How well do first-principles methods describe CsK2BiCl6 (C2/c)?

### Volume
| source | value | notes |
|---|---|---|
| r²SCAN+rVV10 | 30.84 Å³/atom | calculated |
| experiment | 31.78 Å³/atom | diffraction |